How well do first-principles methods describe ThAs2 (P4/nmm)?

Volume
- calculated, PET-OMat-S (machine-learned potential): 24.27 Å³/atom
- calculated, MACE-MPA-0 (machine-learned potential): 24.16 Å³/atom
- calculated, r2SCAN+rVV10: 23.94 Å³/atom
- calculated, r2SCAN+SOC: 24.21 Å³/atom
- calculated, DFT (PBEsol): 23.3 Å³/atom
- calculated, BLYP: 25.93 Å³/atom
- calculated, DFT (PBE): 24.23 Å³/atom
- calculated, DFT-LDA: 22.88 Å³/atom
- calculated, r2SCAN meta-GGA: 24.21 Å³/atom
- measured: 23.86 Å³/atom (diffraction)

Lattice constant c
- calculated, r2SCAN meta-GGA: 8.624 Å
- measured: 8.575 Å (Cu2Sb type)
- measured: 8.57 Å (Fe2As type)

Lattice constant a
- calculated, r2SCAN meta-GGA: 4.106 Å
- measured: 4.09 Å (Fe2As type)